Computed values

Sn₆InCu (R-3) was studied in PBEsol, where its cell volume per atom equals 25.1 Å³/atom.

Within PET-OMat-S (machine-learned potential), AuPdV₂ (P4/mmm) is found to have a cell volume per atom of 14.8 Å³/atom.

Within SOGGA, Ge₄Sn₄S₂Te₅Se (P2/m) (+1.5% (001) biaxial strain) is found to have a cell volume per atom of 25.6 Å³/atom.

Within PBEsol, InSeO₃H (P-1) is found to have a cell volume per atom of 13.4 Å³/atom.

Within PBEsol, SnHgSrBa (F-43m) is found to have a cell volume per atom of 33.6 Å³/atom.

CaCuO2 (Cmmm) (-1.5% biaxial strain in the (010) plane) was studied in r2SCAN, where its cell volume per atom equals 11.4 Å³/atom.

Hg₅Cd₃O₈ (P1) (at p = 8 GPa) was studied in PET-OMat-S+D3(BJ) (machine-learned potential), where its cell volume per atom equals 13.8 Å³/atom.

Within PBEsol, MgBa₂SeO₆ (Fm-3m) (-2.4% (001) biaxial strain) is found to have a cell volume per atom of 12.2 Å³/atom.

Within PBEsol, Zn₂Cd₂SeTe₃ (Fmm2) (Fmm2 ordering) is found to have a cell volume per atom of 29.4 Å³/atom.

Within PET-OMat-S+D3(BJ) (machine-learned potential), Ga₃In₂As₃Sb₂ (R3m) is found to have a cell volume per atom of 27.6 Å³/atom.

Ta₂MgS₄ (Imm2) (at p = 16 GPa) was studied in HSE06, where its cell volume per atom equals 16.0 Å³/atom.

Na2NiS2 (Ibam) was studied in HISS (remark: not the ground state; doubtful: it relaxed to a cell whose proportions differ from the given one's by over 8%), where its cell volume per atom equals 21.3 Å³/atom.

As measured, Cu2SrGeS4 (P32) has a volume of 20.81 Å³/atom (diffraction). Cu₂SrGeS₄ (P3₂21) was studied in PBEsol, where its cell volume per atom equals 20.1 Å³/atom.

TaSrH₇ (P2₁/m) was studied in HSE06, where its cell volume per atom equals 9.9 Å³/atom.

Within HSE06, Na2BePbP2 (P3m1) (-1% biaxial strain in the (0001) plane) is found to have a cell volume per atom of 21.5 Å³/atom.

Within PBEsol, Co₅Mn₃ (Pmm2) is found to have a cell volume per atom of 10.0 Å³/atom.

C₂₀H₁₂F₂N₄O₄ (Cc) was studied in rVV10, where its cell volume per atom equals 9.8 Å³/atom.

Within PET-OMat-S (machine-learned potential), VTi₃Li₂O₈ (P4₃32) (remark: not the ground state) is found to have a cell volume per atom of 10.9 Å³/atom.

Within PBEsol, SnAu₂Y (Fm-3m) is found to have a cell volume per atom of 20.8 Å³/atom.

Within MS2, Pb₂AuPt (P-3m1) is found to have a cell volume per atom of 23.0 Å³/atom.

Within PBEsol, Ga₃InP₄ (P-4m2) is found to have a cell volume per atom of 21.3 Å³/atom.

GaW₃C₂ (P6₃/mmc) was studied in HSE06, where its cell volume per atom equals 12.3 Å³/atom.

Experiment gives GaP (F-43m) a volume of 20.24 Å³/atom (diffraction). Within PBEsol, B1 GaP is found to have a cell volume per atom of 16.5 Å³/atom.

Within r2SCAN, Al₃GaSc₃N₇ (R3m) (uniaxial [1-100] strain of +2%) is found to have a cell volume per atom of 9.9 Å³/atom.

Within EAM (force field), Ta5Al (C2/m) (at 9 GPa) (remark: doubtful: it relaxed to a cell whose proportions differ from the given one's by over 8%) is found to have a cell volume per atom of 17.2 Å³/atom.

In₈P₇Sb (P-4m2) was studied in r2SCAN, where its cell volume per atom equals 26.8 Å³/atom.

Within PBEsol, Cu₃NiCo₄ (R-3m) is found to have a cell volume per atom of 10.8 Å³/atom.

Within r2SCAN, CoIrLaO₆ (P312) (at p = 4 GPa) is found to have a cell volume per atom of 12.5 Å³/atom.

Within rVV10, ZnSnO2 (Imma) is found to have a cell volume per atom of 17.7 Å³/atom.

Within PBEsol, RuSc₆Se₂ (P-62m) is found to have a cell volume per atom of 19.4 Å³/atom.

Nb₃Al₄C₆ (R-3m) was studied in SOGGA11, where its cell volume per atom equals 11.3 Å³/atom.

SnPb₃O (Pm-3m) was studied in PBEsol, where its cell volume per atom equals 25.0 Å³/atom.